First-principles data

| Formula | Symmetry | observed | Theory | Mean atomic volume [Å³ per atom] |
|---|---|---|---|---|
| LiSc4Al3 | Im-3m | - | DFT (r2SCAN) | 19.6 |
| Pr3PS2 | Immm | - | DFT (r2SCAN) | 25.2 |
| CeMgAg | P-62m | - | DFT (r2SCAN) | 25.6 |
| CaLaMnNbO<sub>6</sub> | P2<sub>1</sub>, monoclinic | - | r2SCAN+U | 12.8 |
| praseodymium ruthenium iridium silicide (Pr<sub>2</sub>RuIrSi<sub>2</sub>) | P-4m2, tetragonal | - | DFT (r2SCAN) | 20.8 |
| copper zinc indium sulfide (CuZn<sub>3</sub>InS<sub>5</sub>) | P1, triclinic | - | r2SCANh | 20.2 |
| intermetallic Sm<sub>3</sub>Rh<sub>3</sub>Al | Cmcm, orthorhombic | - | DFT (r2SCAN) | 21.2 |
| Na2LiMn(CO3)(PO4) | P1 | - | r2SCAN+U | 11.5 |
| intermetallic Au<sub>3</sub>InBi<sub>2</sub> | Cmcm, orthorhombic | - | r2SCAN+rVV10 | 24.2 |
| spinel-type BeP<sub>2</sub>N<sub>4</sub> | - | - | hybrid DFT (HSE06) | 7.5 |
| Ca3AlSb3 | Pnma | - | r2SCAN+rVV10 | 29.3 |
| yttrium aluminum carbide (YAlC) | Cmcm, orthorhombic | - | optB86b-vdW | 17.7 |
| magnesium telluride (MgTe) | F-43m, cubic | MgTe (P63mc): volume = 33.00 Å³/atom (diffraction) | DFT (r2SCAN) | 33.8 |
| lithium strontium bromide (Li<sub>2</sub>SrBr<sub>4</sub>) | Pnma, orthorhombic | - | DFT (r2SCAN) | 25.6 |
| thallium magnesium chloride (Tl<sub>4</sub>MgCl<sub>6</sub>) | Im-3m, cubic | - | r2SCAN+rVV10 | 32.5 |
| NbVO4 | C2/m | - | r2SCAN+U | 12.9 |